Calculated properties

Compound & Symmetry & System & experiment & Theory & Cell volume per atom [A^3/atom] \\
\hline
B2 TiRu & Pm-3m & -1.6% biaxial strain in the (110) plane & unstrained TiRu (Pm-3m): volume = 14.42 Å³/atom (diffraction) & PBEsol & 13.9 \\
wurtzite GaSb & P63mc & -0.5% isotropic strain within the (0001) plane & - & vdW-DF-C09 & 29.1 \\
GeSnO4 & Cmmm & - & - & LDA & 10.5 \\
VOF & R-3 & - & - & MACE-MPA-0 (machine-learned potential) & 11.1 \\
zinc blende HgSe & - & - & volume = 27.98 Å³/atom (diffraction) & PBEsol & 29.0 \\
ordered In0.25Ga0.25Al0.5As0.5Sb0.5 & Pm & -2.4% isotropic strain within the (001) plane & - & r2SCAN & 26.5 \\
SbTaBr8 & P2/m & - & - & r2SCAN+D3(BJ)-ATM & 31.8 \\
Ga2NP & P3m1 & -3% isotropic strain within the (0001) plane & - & PBE & 15.4 \\
Al3In2Sc2N7 & Cm & -0.75% isotropic strain within the (001) plane & - & PBEsol & 10.4 \\
WSSe & P-6m2 & +2% isotropic strain within the (0001) plane & - & SevenNet-l3i5+D3(BJ) (machine-learned potential) & 19.0 \\
PbSnSe2 & R-3m & -2.4% isotropic strain within the (10-10) plane & - & PBE & 28.2 \\
δ-TaN & - & - & TaN (P6/mmm): volume = 11.28 Å³/atom (diffraction) & optB88-vdW & 10.7 \\
ordered W0.75Mo0.25S2 & P-6m2 & uniaxial [0001] strain of -1.2% & - & PET-OMAD-S+D3(BJ) (machine-learned potential) & 16.3 \\
WNb3S8 & P-6m2 & - & - & PBE+D3(BJ) & 18.4 \\
Hf2ScKO6 & Amm2 & - & - & MACE-MPA-0 (machine-learned potential) & 14.1 \\
Ge3C5 & P-43m & - & - & PBEsol & 10.2 \\
rutile PdF2 & P42/mnm & - & volume = 13.87 Å³/atom (diffraction) & PBE & 14.2 \\
AgCl & P63mc & - & AgCl (Fm-3m): volume = 21.33 Å³/atom (diffraction) & PBEsol & 25.4 \\
Mo3RuSi8 & Cmmm & uniaxial [010] strain of +1% & - & PET-OMat-S (machine-learned potential) & 15.4 \\
LiIn & Fd-3m & - & volume = 19.53 Å³/atom (diffraction) & PBE & 20.3 \\
B2 RhAl & Pm-3m & at 10 GPa & - & PBEsol & 12.6 \\
ZnTe & P63mc & uniaxial [0001] strain of -0.5% & unstrained ZnTe (F-43m): volume = 28.22 Å³/atom (diffraction) & PET-MAD-S 1.6 (machine-learned potential) & 28.4 \\
Sc3In3AlN7 & Cm & - & - & PET-MAD-S 1.6 (machine-learned potential) & 11.4 \\
V4TiSi3 & I4/mcm & +2.4% isotropic strain within the (001) plane & - & PBE & 13.9 \\